Relaxed structures from a DFT study of interstitial Pt in Bi2Te3 (R-3m)

They can include metastable forms and reference structures, such as a clean host or a free molecule. Learned potentials proposed many of the starting structures, and made any amorphous part.

A periodic cell (Bi20PtTe30, charge +4), relaxed in r2SCAN+rVV10:
51
Lattice="-10.9873 3.8061 0 -2.1975 6.3435 -10.4599 -2.1975 -8.8809 -10.4599" pbc="T T T"
Te -4.414 -2.498 -20.878
Bi -13.157 0.005 -18.875
Bi -8.75 -0.051 -18.833
Te -13.196 2.544 -17.173
Te -10.985 -1.251 -17.075
Te -6.603 -1.307 -17.096
Te -11.001 1.329 -14.367
Te -13.175 -2.518 -14.328
Te -8.804 -2.458 -14.319
Te -4.389 -2.42 -14.339
Te -13.108 5.125 -14.304
Te -6.573 1.514 -14.205
Te -8.59 5.056 -14.239
Bi -13.256 0.036 -12.68
Bi -6.59 -3.718 -12.611
Bi -8.918 0.01 -12.584
Bi -10.966 3.762 -12.616
Bi -11.006 -3.772 -12.527
Bi -4.292 0.057 -12.495
Bi -13.085 7.516 -12.477
Bi -6.557 3.837 -12.212
Te -4.403 -5.139 -10.58
Te -6.617 -1.196 -10.562
Te -13.147 2.576 -10.588
Te -8.758 -5.068 -10.518
Te -10.966 -1.238 -10.466
Te -10.997 6.355 -10.478
Te -8.832 2.542 -10.356
Te -4.36 2.506 -10.384
Te -6.579 6.447 -10.362
Bi -4.433 -2.533 -8.728
Bi -2.268 -6.483 -8.496
Bi -8.879 -2.402 -8.457
Bi -6.692 1.25 -8.452
Bi -2.061 1.298 -8.362
Bi -11.011 1.35 -8.319
Bi -4.384 5.027 -8.331
Bi -8.709 5.074 -8.258
Te -6.465 -3.671 -6.676
Te -2.402 -3.747 -6.697
Te -4.411 -0.195 -6.746
Te -8.86 -0.005 -6.636
Te -6.587 3.727 -6.605
Te -10.966 3.787 -6.576
Te -2.174 3.767 -6.622
Pt -4.397 -2.51 -5.24
Te -2.319 -1.366 -3.805
Te -8.773 2.574 -3.77
Te -4.373 2.619 -3.844
Bi -2.229 1.351 -2.114
Bi -6.518 1.451 -1.987

A periodic cell (Bi20PtTe30, charge +2), relaxed in r2SCAN+rVV10:
51
Lattice="-10.9873 3.8061 0 -2.1975 6.3435 -10.4599 -2.1975 -8.8809 -10.4599" pbc="T T T"
Bi -8.767 -0.091 -18.855
Bi -13.187 -0.021 -18.888
Te -13.218 2.493 -17.151
Te -6.633 -1.355 -17.095
Te -11.011 -1.288 -17.106
Te -13.186 -2.541 -14.301
Te -8.811 -2.493 -14.279
Te -4.395 -2.483 -14.305
Te -10.966 1.303 -14.306
Te -8.661 5.045 -14.264
Te -13.167 5.078 -14.295
Te -6.61 1.327 -14.184
Bi -6.616 -3.781 -12.563
Bi -13.226 0.023 -12.619
Bi -10.973 3.772 -12.568
Bi -11.016 -3.808 -12.515
Bi -8.859 -0.03 -12.517
Bi -4.385 -0.007 -12.507
Bi -13.152 7.497 -12.516
Bi -6.606 3.755 -12.332
Te -4.411 -5.146 -10.552
Te -8.776 -5.09 -10.497
Te -6.632 -1.256 -10.496
Te -13.156 2.504 -10.531
Te -11.008 6.355 -10.534
Te -10.99 -1.302 -10.406
Te -8.841 2.546 -10.413
Te -4.379 2.503 -10.444
Te -2.242 6.34 -10.449
Te -6.606 6.398 -10.39
Bi -4.4 -2.517 -8.612
Bi -2.253 -6.479 -8.454
Bi -8.843 -2.445 -8.419
Bi -6.619 1.249 -8.435
Bi -11.026 1.277 -8.374
Bi -2.149 1.274 -8.421
Bi -4.401 5.028 -8.38
Bi -8.776 5.028 -8.322
Te -4.39 -0.081 -6.758
Te -2.355 -3.79 -6.674
Te -2.205 3.741 -6.66
Te -6.462 -3.724 -6.625
Te -8.83 -0.027 -6.648
Te -11.034 3.749 -6.632
Te -6.617 3.731 -6.637
Pt -4.413 -2.545 -5.233
Te -2.348 -1.37 -3.858
Te -8.785 2.561 -3.792
Te -4.386 2.604 -3.849
Bi -2.248 1.333 -2.099
Bi -6.566 1.386 -2.026

A periodic cell (Bi20PtTe30, charge +2, atomic moments summing to 1.5 μB), relaxed in r2SCAN+rVV10:
51
Lattice="-10.9873 3.8061 0 -2.1975 6.3435 -10.4599 -2.1975 -8.8809 -10.4599" pbc="T T T"
Te -4.419 -2.534 -20.9
Bi -8.778 -0.057 -18.853
Bi -13.188 -0.027 -18.879
Te -13.217 2.497 -17.154
Te -11.009 -1.294 -17.099
Te -6.624 -1.335 -17.109
Te -13.191 -2.533 -14.304
Te -8.805 -2.491 -14.297
Te -4.39 -2.475 -14.3
Te -10.994 1.305 -14.318
Te -8.676 5.045 -14.25
Te -13.15 5.102 -14.285
Te -6.587 1.401 -14.24
Bi -6.608 -3.772 -12.573
Bi -13.222 -0.001 -12.606
Bi -8.875 -0.006 -12.553
Bi -10.988 3.775 -12.565
Bi -11.012 -3.799 -12.525
Bi -4.351 0.017 -12.505
Bi -13.152 7.549 -12.507
Bi -6.581 3.808 -12.32
Te -8.793 -5.099 -10.506
Te -4.413 -5.127 -10.536
Te -10.992 -1.274 -10.468
Te -6.628 -1.254 -10.518
Te -13.177 2.537 -10.537
Te -11.005 6.326 -10.474
Te -8.821 2.515 -10.405
Te -4.385 2.5 -10.423
Te -6.604 6.377 -10.405
Bi -4.432 -2.563 -8.621
Bi -2.25 -6.461 -8.464
Bi -8.845 -2.498 -8.433
Bi -6.66 1.229 -8.435
Bi -11.008 1.274 -8.375
Bi -2.138 1.251 -8.388
Bi -4.405 5.02 -8.369
Bi -8.777 5.053 -8.335
Te -6.533 -3.767 -6.668
Te -2.337 -3.801 -6.693
Te -4.426 -0.156 -6.702
Te -8.845 -0.053 -6.652
Te -11.005 3.749 -6.624
Te -6.619 3.722 -6.643
Te -2.207 3.738 -6.645
Pt -4.407 -2.549 -5.238
Te -2.28 -1.328 -3.81
Te -8.783 2.558 -3.79
Te -4.39 2.585 -3.837
Bi -2.238 1.306 -2.091
Bi -6.566 1.365 -2.021

A periodic cell (Bi20PtTe30), relaxed in r2SCAN+rVV10 with forces of up to 0.11 eV/Å left:
51
Lattice="-10.9873 3.8061 0 -2.1975 6.3435 -10.4599 -2.1975 -8.8809 -10.4599" pbc="T T T"
Bi -13.176 -0.028 -18.871
Bi -8.774 0.024 -18.864
Te -10.984 -1.316 -17.156
Te -13.239 2.484 -17.153
Te -6.606 -1.312 -17.134
Te -8.823 2.497 -17.097
Te -13.136 -2.455 -14.274
Te -8.767 -2.5 -14.295
Te -4.38 -2.475 -14.284
Te -10.961 1.321 -14.286
Te -13.177 5.107 -14.287
Te -6.602 1.301 -14.248
Te -8.77 5.118 -14.24
Bi -8.806 -0.015 -12.551
Bi -13.164 7.585 -12.551
Bi -6.587 -3.783 -12.545
Bi -10.973 -3.745 -12.492
Bi -4.407 0.008 -12.499
Bi -13.183 0.06 -12.527
Bi -10.997 3.819 -12.525
Bi -6.64 3.776 -12.444
Te -8.784 -5.059 -10.458
Te -4.393 -5.054 -10.493
Te -6.591 -1.289 -10.457
Te -2.224 -1.259 -10.479
Te -11.001 -1.243 -10.462
Te -8.832 2.526 -10.474
Te -4.384 2.516 -10.456
Te -11.001 6.349 -10.491
Te -6.537 6.359 -10.464
Bi -2.203 -6.437 -8.529
Bi -6.669 1.256 -8.498
Bi -8.715 5.126 -8.536
Bi -8.812 -2.523 -8.382
Bi -4.384 5.044 -8.381
Bi -4.351 -2.527 -8.31
Bi -2.186 1.203 -8.312
Bi -11.105 1.321 -8.274
Te -6.64 3.759 -6.723
Te -8.84 -0.026 -6.641
Te -4.495 -0.008 -6.593
Te -2.197 3.757 -6.64
Te -10.846 3.888 -6.563
Te -2.28 -4.021 -6.492
Pt -2.095 -1.358 -6.503
Te -2.228 -1.256 -3.754
Te -8.753 2.586 -3.78
Te -4.37 2.595 -3.81
Bi -2.166 1.347 -2.082
Bi -6.589 1.296 -2.048
Te -10.978 3.796 -0.015

A periodic cell (Bi20PtTe30, charge +3, atomic moments summing to 0.7 μB), relaxed in r2SCAN+rVV10:
51
Lattice="-10.9873 3.8061 0 -2.1975 6.3435 -10.4599 -2.1975 -8.8809 -10.4599" pbc="T T T"
Te -4.419 -2.506 -20.886
Bi -13.164 -0.004 -18.876
Bi -8.748 -0.035 -18.827
Te -13.21 2.525 -17.166
Te -10.985 -1.252 -17.08
Te -6.61 -1.327 -17.096
Te -13.179 -2.514 -14.321
Te -8.797 -2.452 -14.318
Te -4.387 -2.415 -14.334
Te -10.981 1.338 -14.347
Te -13.132 5.119 -14.289
Te -8.597 5.053 -14.256
Te -6.58 1.448 -14.186
Bi -13.238 0.048 -12.659
Bi -6.59 -3.724 -12.601
Bi -8.878 0.016 -12.574
Bi -10.955 3.783 -12.601
Bi -10.999 -3.76 -12.526
Bi -4.339 0.047 -12.502
Bi -13.108 7.529 -12.498
Bi -6.565 3.821 -12.26
Te -4.404 -5.125 -10.576
Te -13.144 2.557 -10.562
Te -8.755 -5.063 -10.515
Te -6.633 -1.207 -10.536
Te -10.984 6.362 -10.495
Te -10.987 -1.242 -10.448
Te -4.35 2.515 -10.405
Te -8.825 2.559 -10.381
Te -6.578 6.432 -10.364
Bi -4.417 -2.514 -8.683
Bi -2.257 -6.462 -8.48
Bi -8.86 -2.412 -8.442
Bi -6.647 1.261 -8.439
Bi -2.102 1.29 -8.37
Bi -11.017 1.332 -8.338
Bi -4.387 5.034 -8.341
Bi -8.732 5.067 -8.283
Te -4.403 -0.136 -6.758
Te -6.468 -3.668 -6.653
Te -2.386 -3.744 -6.683
Te -8.839 -0.003 -6.65
Te -6.593 3.728 -6.61
Te -10.987 3.775 -6.594
Te -2.178 3.758 -6.626
Pt -4.393 -2.515 -5.239
Te -2.313 -1.364 -3.828
Te -8.756 2.591 -3.776
Te -4.369 2.639 -3.847
Bi -2.234 1.341 -2.116
Bi -6.526 1.428 -2.004

A periodic cell (Bi20PtTe30, charge +2), relaxed in r2SCAN+rVV10:
51
Lattice="-10.9873 3.8061 0 -2.1975 6.3435 -10.4599 -2.1975 -8.8809 -10.4599" pbc="T T T"
Bi -8.766 -0.003 -18.89
Bi -13.165 -0.054 -18.79
Te -13.11 2.594 -17.286
Te -10.959 -1.306 -17.118
Te -6.613 -1.225 -17.123
Pt -3.176 -0.995 -14.895
Te -4.479 -3.114 -14.641
Te -13.041 5.15 -14.399
Te -13.118 -2.593 -14.323
Te -8.779 -2.49 -14.278
Te -10.938 1.303 -14.316
Te -6.555 1.358 -14.318
Bi -13.128 -0.136 -12.673
Bi -4.325 0.133 -12.663
Bi -10.958 -3.819 -12.554
Bi -8.765 0.048 -12.574
Bi -10.935 3.829 -12.574
Bi -6.563 3.825 -12.531
Bi -6.773 -3.919 -12.447
Bi -13.202 7.785 -12.362
Te -11.001 -1.231 -10.551
Te -8.824 -5.11 -10.48
Te -4.382 -5.035 -10.504
Te -6.475 -1.183 -10.522
Te -13.15 2.578 -10.461
Te -8.751 2.557 -10.486
Te -10.986 6.316 -10.462
Te -6.568 6.341 -10.451
Te -4.364 2.624 -10.408
Bi -2.193 1.053 -8.554
Bi -8.605 -2.403 -8.544
Bi -2.232 -6.228 -8.414
Bi -4.402 -2.533 -8.427
Bi -10.928 1.251 -8.448
Bi -6.543 1.325 -8.408
Bi -8.782 5.039 -8.407
Bi -4.445 5.124 -8.383
Te -6.606 -3.808 -6.721
Te -2.185 -3.805 -6.669
Te -8.741 -0.017 -6.706
Te -4.376 -0.028 -6.676
Te -10.999 3.739 -6.693
Te -6.608 3.793 -6.616
Te -2.194 3.97 -6.47
Te -6.527 -1.244 -3.854
Te -2.145 -1.204 -3.798
Te -4.438 2.539 -3.776
Te -8.779 2.553 -3.809
Bi -6.645 1.204 -2.085
Bi -2.221 1.273 -2.049
Te -10.978 3.801 -0.026

A periodic cell (Bi20PtTe30, charge +1, atomic moments summing to 0.7 μB), relaxed in r2SCAN+rVV10 with forces of up to 0.16 eV/Å left:
51
Lattice="-10.9873 3.8061 0 -2.1975 6.3435 -10.4599 -2.1975 -8.8809 -10.4599" pbc="T T T"
Bi -13.158 -0.035 -18.869
Bi -8.76 0.027 -18.866
Te -13.23 2.482 -17.155
Te -10.97 -1.305 -17.15
Te -6.589 -1.295 -17.127
Te -8.825 2.513 -17.1
Te -13.146 -2.465 -14.295
Te -8.771 -2.501 -14.308
Te -4.383 -2.467 -14.291
Te -10.964 1.323 -14.293
Te -13.178 5.093 -14.303
Te -6.613 1.313 -14.239
Te -8.773 5.113 -14.235
Bi -6.598 -3.769 -12.555
Bi -8.815 -0.026 -12.556
Bi -13.148 7.543 -12.562
Bi -10.98 -3.745 -12.506
Bi -4.412 0.007 -12.511
Bi -13.184 0.062 -12.542
Bi -10.991 3.798 -12.53
Bi -6.66 3.773 -12.435
Te -8.783 -5.058 -10.462
Te -4.381 -5.054 -10.498
Te -2.227 -1.262 -10.479
Te -11.005 -1.24 -10.461
Te -8.856 2.507 -10.457
Te -11.006 6.349 -10.485
Te -6.545 6.369 -10.465
Te -6.58 -1.291 -10.45
Te -4.38 2.523 -10.441
Bi -2.178 -6.492 -8.553
Bi -6.664 1.273 -8.482
Bi -8.707 5.143 -8.517
Bi -8.803 -2.528 -8.394
Bi -4.383 5.044 -8.363
Bi -4.358 -2.528 -8.322
Bi -2.182 1.23 -8.33
Bi -11.1 1.289 -8.286
Te -6.639 3.761 -6.71
Te -8.833 -0.019 -6.644
Te -4.48 -0.006 -6.595
Te -2.191 3.762 -6.639
Te -10.852 3.877 -6.563
Te -2.298 -4.001 -6.465
Pt -2.09 -1.372 -6.433
Te -8.763 2.586 -3.787
Te -4.38 2.596 -3.828
Te -2.229 -1.264 -3.738
Bi -6.589 1.298 -2.052
Bi -2.182 1.396 -2.08
Te -10.99 3.808 -0.018

A periodic cell (Bi20PtTe30), relaxed in r2SCAN+rVV10 with forces of up to 0.19 eV/Å left:
51
Lattice="-10.9873 3.8061 0 -2.1975 6.3435 -10.4599 -2.1975 -8.8809 -10.4599" pbc="T T T"
Bi -8.748 0.014 -18.928
Bi -13.178 0.041 -18.825
Te -6.597 -1.295 -17.13
Te -10.986 -1.203 -17.067
Te -13.178 2.542 -17.11
Pt -11.981 -0.623 -14.605
Te -13.212 -2.873 -14.455
Te -10.639 1.569 -14.441
Te -8.771 -2.446 -14.284
Te -6.524 1.35 -14.27
Te -13.136 5.166 -14.264
Te -4.384 -2.458 -14.243
Bi -11.003 -3.796 -12.567
Bi -8.769 0.068 -12.563
Bi -6.624 -3.733 -12.546
Bi -4.377 0.051 -12.531
Bi -6.574 3.834 -12.517
Bi -10.978 3.928 -12.469
Bi -13.167 7.66 -12.498
Bi -13.288 0.042 -12.396
Te -13.17 -5.053 -10.459
Te -8.796 -5.057 -10.458
Te -10.96 -1.287 -10.497
Te -6.571 -1.215 -10.468
Te -13.121 2.579 -10.506
Te -4.44 -5.068 -10.407
Te -8.767 2.59 -10.42
Te -4.365 2.555 -10.448
Te -6.579 6.334 -10.434
Te -10.962 6.381 -10.431
Bi -2.176 -6.332 -8.392
Bi -8.779 -2.518 -8.438
Bi -4.364 -2.472 -8.407
Bi -10.963 1.216 -8.449
Bi -6.581 1.275 -8.394
Bi -2.179 1.272 -8.4
Bi -4.377 5.068 -8.38
Bi -8.8 5.046 -8.341
Te -6.532 -3.78 -6.74
Te -2.198 -3.817 -6.668
Te -8.793 -0.033 -6.664
Te -11.014 3.69 -6.685
Te -4.385 0.002 -6.637
Te -6.596 3.773 -6.631
Te -2.194 3.762 -6.628
Te -6.526 -1.189 -3.797
Te -2.168 -1.204 -3.775
Te -8.722 2.565 -3.797
Te -4.361 2.621 -3.792
Bi -6.561 1.306 -2.043
Bi -2.244 1.285 -1.995

A periodic cell (Bi20PtTe30), relaxed in r2SCAN+rVV10 with forces of up to 0.11 eV/Å left:
51
Lattice="-10.9873 3.8061 0 -2.1975 6.3435 -10.4599 -2.1975 -8.8809 -10.4599" pbc="T T T"
Bi -13.195 -0.022 -18.852
Bi -8.823 -0.125 -18.821
Te -11.087 -1.367 -17.067
Te -6.588 -1.34 -17.085
Te -13.256 2.454 -17.076
Te -8.842 2.494 -17.089
Te -13.184 -2.479 -14.291
Te -8.808 -2.47 -14.344
Te -4.364 -2.481 -14.294
Te -6.561 1.293 -14.272
Te -10.95 1.352 -14.281
Te -13.136 5.129 -14.252
Bi -10.997 -3.764 -12.558
Bi -6.615 -3.814 -12.623
Bi -13.176 0.031 -12.532
Bi -8.801 0.003 -12.549
Bi -4.372 0.003 -12.527
Bi -10.965 3.833 -12.502
Bi -6.585 3.807 -12.528
Bi -13.186 7.642 -12.516
Te -2.203 -8.863 -10.477
Te -8.816 -5.082 -10.513
Te -4.327 -5.088 -10.531
Te -11.003 -1.251 -10.476
Te -6.606 -1.204 -10.464
Te -13.154 2.549 -10.464
Te -8.772 2.516 -10.45
Te -4.394 2.533 -10.462
Te -6.601 6.323 -10.48
Te -10.969 6.367 -10.47
Pt -6.548 -3.812 -9.459
Bi -2.204 -6.366 -8.376
Bi -10.972 1.247 -8.361
Bi -2.202 1.254 -8.407
Bi -8.812 5.045 -8.406
Bi -4.393 5.058 -8.416
Bi -8.862 -2.481 -8.31
Bi -4.302 -2.478 -8.281
Bi -6.59 1.273 -8.35
Te -2.215 3.768 -6.666
Te -2.154 -3.906 -6.577
Te -8.805 0.02 -6.555
Te -4.396 0.059 -6.561
Te -11.022 3.753 -6.65
Te -6.612 3.781 -6.641
Te -4.356 2.571 -3.901
Te -6.55 -1.243 -3.834
Te -2.183 -1.236 -3.822
Te -8.776 2.597 -3.823
Bi -6.57 1.285 -2.12
Bi -2.205 1.283 -2.087

A periodic cell (Bi20PtTe30, charge +1, atomic moments summing to 0.7 μB), relaxed in r2SCAN+rVV10 with forces of up to 0.11 eV/Å left:
51
Lattice="-10.9873 3.8061 0 -2.1975 6.3435 -10.4599 -2.1975 -8.8809 -10.4599" pbc="T T T"
Bi -8.772 -0.038 -18.905
Bi -13.17 0.063 -18.824
Te -6.588 -1.309 -17.128
Te -13.18 2.549 -17.106
Te -11.018 -1.221 -17.033
Pt -11.976 -0.561 -14.559
Te -13.193 -2.845 -14.475
Te -10.613 1.59 -14.476
Te -8.773 -2.463 -14.282
Te -6.517 1.343 -14.297
Te -13.143 5.177 -14.268
Te -4.381 -2.47 -14.238
Bi -11.006 -3.812 -12.562
Bi -8.76 0.051 -12.583
Bi -6.623 -3.739 -12.538
Bi -4.388 0.053 -12.544
Bi -6.57 3.827 -12.543
Bi -10.964 3.99 -12.485
Bi -13.176 7.667 -12.499
Bi -13.326 0.043 -12.338
Te -8.797 -5.07 -10.458
Te -13.176 -5.047 -10.457
Te -10.949 -1.284 -10.491
Te -6.58 -1.217 -10.474
Te -4.358 2.546 -10.458
Te -13.105 2.553 -10.547
Te -4.473 -5.084 -10.38
Te -8.769 2.596 -10.415
Te -6.58 6.327 -10.443
Te -10.969 6.381 -10.435
Bi -2.177 -6.336 -8.389
Bi -8.783 -2.512 -8.439
Bi -4.353 -2.481 -8.389
Bi -10.949 1.204 -8.434
Bi -6.577 1.28 -8.394
Bi -2.173 1.302 -8.377
Bi -4.376 5.067 -8.387
Bi -8.796 5.033 -8.343
Te -6.541 -3.821 -6.725
Te -2.191 -3.815 -6.663
Te -8.785 -0.039 -6.661
Te -11.014 3.697 -6.675
Te -4.384 -0.008 -6.639
Te -6.597 3.77 -6.626
Te -2.185 3.768 -6.631
Te -6.527 -1.184 -3.818
Te -2.165 -1.188 -3.795
Te -8.728 2.56 -3.804
Te -4.369 2.616 -3.798
Bi -6.561 1.324 -2.05
Bi -2.239 1.298 -2.01

A periodic cell (Bi20PtTe30, charge +2), relaxed in r2SCAN+rVV10:
51
Lattice="-10.9873 3.8061 0 -2.1975 6.3435 -10.4599 -2.1975 -8.8809 -10.4599" pbc="T T T"
Bi -13.173 0.001 -18.894
Bi -8.802 0.003 -18.847
Te -11.011 -1.269 -17.108
Te -13.186 2.465 -17.112
Te -6.688 -1.316 -17.035
Pt -5.541 1.003 -16.512
Te -13.17 -2.488 -14.292
Te -8.803 -2.497 -14.26
Te -4.371 -2.526 -14.299
Te -13.135 5.048 -14.306
Te -10.949 1.296 -14.246
Te -6.642 1.242 -14.142
Bi -10.999 -3.835 -12.557
Bi -4.333 -0.096 -12.561
Bi -6.596 3.87 -12.616
Bi -13.101 7.584 -12.575
Bi -6.616 -3.772 -12.518
Bi -13.149 0.014 -12.538
Bi -10.992 3.83 -12.532
Bi -8.95 -0.108 -12.423
Te -8.792 -5.072 -10.481
Te -4.393 -5.095 -10.503
Te -13.173 2.52 -10.463
Te -8.745 2.595 -10.476
Te -4.376 2.556 -10.475
Te -10.978 6.368 -10.512
Te -6.561 6.394 -10.494
Te -11.065 -1.334 -10.448
Te -6.551 -1.275 -10.415
Bi -4.341 4.923 -8.61
Bi -2.137 1.291 -8.455
Bi -10.787 1.408 -8.484
Bi -8.785 -2.562 -8.397
Bi -6.606 1.312 -8.41
Bi -8.699 5.163 -8.413
Bi -2.215 -6.436 -8.301
Bi -4.442 -2.363 -8.292
Te -8.777 -0.027 -6.679
Te -10.908 3.834 -6.713
Te -6.564 3.819 -6.693
Te -2.215 3.766 -6.711
Te -6.619 -3.813 -6.65
Te -4.44 0.094 -6.645
Te -2.105 -3.188 -6.324
Te -2.186 -1.424 -4.019
Te -8.74 2.571 -3.886
Te -6.591 -1.216 -3.842
Te -4.349 2.624 -3.812
Bi -6.566 1.319 -2.098
Bi -2.169 1.505 -1.951
Te -10.981 3.745 -0.094

A periodic cell (Bi20PtTe30, charge +1, atomic moments summing to 0.7 μB), relaxed in r2SCAN+rVV10 with forces of up to 0.10 eV/Å left:
51
Lattice="-10.9873 3.8061 0 -2.1975 6.3435 -10.4599 -2.1975 -8.8809 -10.4599" pbc="T T T"
Bi -8.781 -0.08 -18.908
Bi -13.166 0.04 -18.88
Te -8.835 2.41 -17.155
Te -11.011 -1.294 -17.14
Te -6.617 -1.322 -17.133
Te -13.196 2.512 -17.116
Te -8.819 4.75 -14.492
Te -13.138 -2.476 -14.307
Te -4.343 -2.461 -14.298
Te -8.771 -2.446 -14.289
Te -10.977 1.331 -14.265
Te -6.556 1.279 -14.281
Te -13.185 5.143 -14.27
Bi -11.003 -3.768 -12.562
Bi -13.186 0.011 -12.551
Bi -6.635 3.789 -12.575
Bi -6.59 -3.634 -12.516
Bi -8.8 0.043 -12.513
Bi -4.39 0.046 -12.522
Bi -11.048 3.823 -12.491
Bi -13.242 7.667 -12.549
Te -8.722 -5.069 -10.577
Te -2.213 -8.843 -10.495
Te -10.976 -1.275 -10.47
Te -2.207 -1.3 -10.454
Te -8.803 2.548 -10.475
Te -4.431 2.526 -10.47
Te -6.584 6.308 -10.502
Te -4.4 -5.029 -10.427
Te -6.596 -1.245 -10.448
Te -11.099 6.319 -10.391
Bi -4.415 5.086 -8.452
Bi -2.207 -6.352 -8.413
Bi -4.423 -2.598 -8.369
Bi -8.79 -2.517 -8.378
Bi -11 1.244 -8.407
Bi -2.208 1.217 -8.45
Bi -6.609 1.309 -8.376
Bi -8.794 5.062 -8.397
Te -11.013 3.747 -6.678
Te -6.617 3.803 -6.658
Te -2.158 3.786 -6.748
Te -2.226 -3.863 -6.646
Te -8.806 -0.054 -6.636
Te -4.455 0.033 -6.577
Pt -5.425 0.705 -4.108
Te -4.052 2.852 -4.036
Te -2.206 -1.207 -3.841
Te -8.81 2.584 -3.791
Bi -2.198 1.306 -2.15
Bi -6.767 1.3 -1.885

A periodic cell (Bi20PtTe30, charge +1, atomic moments summing to 0.7 μB), relaxed in r2SCAN+rVV10 with forces of up to 0.11 eV/Å left:
51
Lattice="-10.9873 3.8061 0 -2.1975 6.3435 -10.4599 -2.1975 -8.8809 -10.4599" pbc="T T T"
Bi -13.222 -0.047 -18.839
Bi -8.855 -0.035 -18.844
Te -11.049 -1.315 -17.057
Te -6.65 -1.342 -17.087
Te -13.221 2.469 -17.082
Te -8.821 2.509 -17.076
Pt -5.468 2.883 -14.81
Te -6.69 0.704 -14.504
Te -4.363 -2.598 -14.251
Te -13.192 5.091 -14.277
Te -13.213 -2.535 -14.23
Te -8.858 -2.549 -14.217
Te -10.997 1.298 -14.243
Bi -4.412 -0.103 -12.573
Bi -6.62 3.878 -12.585
Bi -13.217 7.611 -12.56
Bi -11.057 -3.861 -12.498
Bi -6.649 -3.811 -12.483
Bi -13.179 -0.026 -12.505
Bi -11.025 3.835 -12.534
Bi -8.938 -0.083 -12.431
Te -4.429 -5.107 -10.451
Te -2.235 -1.284 -10.482
Te -4.42 2.524 -10.47
Te -8.765 2.574 -10.479
Te -11.009 6.345 -10.455
Te -8.82 -5.096 -10.432
Te -11.028 -1.326 -10.431
Te -6.62 -1.281 -10.448
Te -2.239 6.304 -10.43
Te -6.62 6.385 -10.406
Bi -10.897 1.323 -8.499
Bi -4.44 4.939 -8.456
Bi -2.226 -6.454 -8.358
Bi -8.797 -2.575 -8.363
Bi -4.451 -2.484 -8.353
Bi -2.221 1.248 -8.44
Bi -6.63 1.26 -8.412
Bi -8.812 5.099 -8.377
Te -2.184 -3.821 -6.749
Te -8.835 -0.036 -6.673
Te -2.258 3.725 -6.659
Te -11.009 3.767 -6.696
Te -4.437 -0.018 -6.645
Te -6.636 3.752 -6.647
Te -2.087 -1.157 -3.905
Te -6.617 -1.205 -3.811
Te -8.786 2.558 -3.811
Te -4.392 2.58 -3.769
Bi -6.627 1.282 -2.043
Bi -2.263 1.401 -1.896

A periodic cell (Bi38PtTe57, charge +1, atomic moments summing to 0.7 μB), relaxed in r2SCAN+rVV10:
96
Lattice="-4.3949 10.1496 -10.4599 -15.3822 3.8061 0 -4.3949 12.687 10.4599" pbc="T T T"
Te -4.401 10.147 -10.456
Bi -17.596 12.69 -8.437
Bi -13.199 12.668 -8.433
Bi -8.795 12.686 -8.4
Te -4.384 7.6 -6.721
Te -15.385 11.419 -6.735
Te -10.992 11.416 -6.719
Te -6.579 11.418 -6.725
Te -17.571 15.226 -6.74
Te -13.186 15.208 -6.736
Te -8.8 15.233 -6.74
Te -10.998 6.343 -3.734
Te -6.587 6.346 -3.74
Te -17.574 10.148 -3.726
Te -13.198 10.162 -3.74
Te -8.789 10.161 -3.742
Te -4.388 10.156 -3.738
Te -15.395 13.987 -3.722
Te -10.989 13.995 -3.731
Te -6.593 13.984 -3.741
Te -17.596 17.769 -3.74
Te -8.781 17.779 -3.724
Te -13.183 17.878 -3.738
Bi -8.783 5.076 -2.058
Bi -10.987 8.888 -2.059
Bi -6.578 8.883 -2.056
Bi -13.185 12.709 -2.059
Bi -8.779 12.702 -2.055
Bi -19.781 16.502 -2.062
Bi -13.181 5.083 -2.014
Bi -4.378 5.095 -2.028
Bi -15.365 8.878 -2.022
Bi -17.574 12.675 -2.027
Bi -15.405 16.516 -2.022
Bi -10.938 16.513 -2.016
Bi -6.584 16.513 -2.024
Bi -17.577 20.285 -2.021
Bi -8.77 20.305 -2.016
Bi -13.152 20.311 -1.86
Te -10.984 3.82 0.009
Te -6.592 3.807 0.002
Te -2.2 3.79 -0.009
Te -13.179 7.616 -0.004
Te -8.794 7.595 -0.033
Te -4.402 7.618 -0.006
Te -15.374 11.415 -0.004
Te -11.003 11.427 -0.037
Te -6.592 11.422 -0.023
Te -17.589 15.23 -0.004
Te -13.181 15.225 0.006
Te -8.796 15.225 -0.008
Te -19.769 19.028 0.002
Te -15.382 19.028 0.021
Te -10.968 19.02 0.034
Te -21.978 22.84 0.002
Te -17.568 22.827 0.003
Te -13.179 22.855 0.033
Bi -8.82 10.137 1.859
Bi -15.384 6.336 2.015
Bi -10.987 6.331 2.025
Bi -6.634 6.318 2.021
Bi -17.599 10.14 2.006
Bi -13.201 10.145 2.017
Bi -4.398 10.162 2.016
Bi -15.392 13.939 2.023
Bi -11.036 13.937 2.015
Bi -6.569 13.936 2.021
Bi -19.779 21.581 2.027
Bi -13.193 17.746 2.055
Bi -8.788 17.74 2.057
Bi -17.577 17.756 2.06
Bi -15.394 21.565 2.056
Bi -10.988 21.561 2.057
Te -15.381 8.879 3.707
Te -6.698 8.935 3.745
Te -8.791 12.571 3.737
Te -17.589 12.675 3.711
Te -13.194 12.673 3.722
Te -19.76 16.483 3.735
Te -15.384 16.469 3.74
Te -10.981 16.455 3.734
Te -6.578 16.466 3.72
Te -17.583 20.293 3.738
Te -13.185 20.285 3.742
Te -10.917 8.922 3.751
Pt -8.789 10.15 5.232
Te -15.375 11.433 6.746
Te -10.88 11.366 6.716
Te -6.66 11.38 6.707
Te -13.171 15.216 6.745
Te -8.79 15.243 6.734
Te -19.783 19.031 6.741
Te -17.577 15.228 6.755
Bi -10.942 13.982 8.441
Bi -6.592 13.971 8.432
Bi -15.359 13.964 8.455
